At the WC level, vacancy-ordered double perovskite rubidium hexachlorostannate(IV) shows a mean atomic volume of 27.5 Å3/atom. In experiments on it, the volume is 28.94 Å³/atom (diffraction).

At the HSE06 level, triclinic Li₂Rb₂S₄Zr (P1) shows a calculated bandgap of 1.66 eV.

At the HISS level, AlW4 (I4/m) shows a density of states within about 0.2 eV of the Fermi energy of 0.324 states/eV per atom.

According to HSE06, orthorhombic As₂K₂Sn (Ibam) ([010] axis strained uniaxially by -0.8%) has an a-axis lattice constant of 7.348 angstrom, a lattice parameter b of 13.37 angstrom, a unit-cell parameter c of 6.948 angstrom, a mass per unit volume of 3.374 g cm⁻³, an average nearest-neighbor distance ⟨d_NN⟩ of 2.922 angstrom and a distance from potassium to the closest atom in its first coordination shell of 3.361 angstrom.

At the r2SCAN level, hexagonal Ga₂Pu (P6/mmm) (ε_biax = +1.5% in the (112̄0) plane) shows a density of states within about 0.2 eV of the Fermi energy of 0.983 states/eV per atom, a mean carrier speed at the Fermi energy of 2.377 10⁵ m/s, a spin polarization near the Fermi level of 47.57 %, a maximum local spin moment of 5.335 Bohr magnetons, a total energy per atom referenced to zero strain of 3.207 meV per atom and a direction-averaged in-plane stress σ_ip (positive for tension) of 1.942 GPa.

At the optB88-vdW level, NiAs-type palladium monotelluride (remark: without LO-TO splitting) shows a highest-frequency Γ mode without LO–TO splitting of 157 cm-1.

According to LDA, MgAu2SiSe4 (I-42m) has a mean atomic volume of 24.4 Å3/atom.

At the GLLB-SC level, hexagonal ordered Si₀.₅Ge₀.₅ (P6̄m2) (ε_biax = +0.75% in the (101̄0) plane) shows a m_e* of 0.33 m₀.

According to PBEsol, trigonal N₃Ta₂W (P3) (ε_biax = -4.5% in the (0001) plane) has a density of states within about 0.4 eV of the Fermi energy of 0.387 states/eV per atom, a total energy per atom referenced to zero strain of 94.20 meV per atom and a direction-averaged in-plane stress σ_ip (positive for tension) of -30.78 GPa.

According to r2SCAN, monoclinic HfNi₃P₄PdTi₂ (Pm) (ε_biax = +1% in the (001) plane) has a density of states within about 0.4 eV of the Fermi energy of 0.346 states/eV per atom, a total energy per atom referenced to zero strain of 2.577 meV per atom and a direction-averaged in-plane stress σ_ip (positive for tension) of 2.845 GPa.

At the r2SCAN level, tetragonal CdGeS₄Tl₂ (I4̄2m) shows an a-axis lattice constant of 7.830 angstrom, a unit-cell parameter c of 6.577 angstrom, a mass per unit volume of 5.947 g cm⁻³ and an average nearest-neighbor distance ⟨d_NN⟩ of 2.537 angstrom.

According to vdW-DF3-opt2, Nb2TiGeC4 (P3m1) (on the lattice of Nb2TiSiC4) has a density of states within about 0.2 eV of the Fermi energy of 0.463 states/eV per atom.